First-principles data

rVV10 gives C6H6F8O6 [C2/c, #15] a calculated minimum direct band gap of 4.838 eV. hybrid DFT (HSE06) gives a sheet of YTeCl (on the lattice of BiTeCl) (remark: doubtful) an electron affinity (EA) of 3.85 eV. mBEEF predicts that As2NiW [P63/mmc, #194] has an average volume per atom of 14.7 Å^3/atom. optPBE-vdW gives rock-salt CaO a Poisson's ratio (Voigt–Reuss–Hill average) of 0.214, a vL (polycrystal) of 7.986 km/s, a transverse elastic wave velocity in the polycrystal of 4.819 km/s and a θD from the mean sound velocity of 655.8 K. In experiments on it, the Poisson's ratio is 0.21 (isotropic average of measured elastic constants), the longitudinal speed of sound is 8.12 km/s (298 K), the transverse speed of sound is 4.739 km/s (rock salt, 273 K, Hill average of single-crystal constants, ultrasonic pulse) and the Debye temperature is 654 K (lime, from elastic constants). DFT-PBEsol gives Ta3MoN2 [P3m1] (-1.5% biaxial strain in the (0001) plane) an average volume per atom of 12.8 Å^3/atom. r²SCAN+D3(BJ) gives C5H9NO6S [P-1, #2] (-1.5% [001] uniaxial strain) an average volume per atom of 9.4 Å^3/atom. Experiment gives unstrained C5H9NO6S (P-1) a volume of 10.08 Å³/atom (295 K, diffraction). hybrid DFT (HSE06) predicts that NiAs-type BeTe [P63/mmc] (remark: doubtful: it includes the strain energy of another functional's geometry) has a heat of formation of 0.06 eV/atom. DFT-PBEsol gives Al2C2NbZr3 [P-3m1, #164] (P-3m1 configuration, 0% heteroatomic pairs) an average volume per atom of 16.3 Å^3/atom. SCC-DFTB (tight binding) predicts that open-framework Si (Si24) [Cmcm, #63] ([010]–[100] shear strain: +2.25%) has a calculated band-gap energy of 1.53 eV. In the lab, unstrained Si (orthorhombic o-Si24 (CAS zeolite type), Cmcm) shows a band gap of 1.3 eV (quasidirect, approximate). PET-OMat-S (machine-learned potential) gives CaIrPtSn4Sr [Amm2, #38] (+1% biaxial strain parallel to (001)) an average volume per atom of 24.6 Å^3/atom. DFT-PBEsol predicts that Al2As2In3Sb3 [Cm, #8] (-2% biaxial strain parallel to (001)) has an average volume per atom of 29.0 Å^3/atom. hybrid DFT (HSE06) predicts that Al2CuO4 spinel (-1% [111] uniaxial strain) has a largest on-site spin moment of 0.822 μ_B.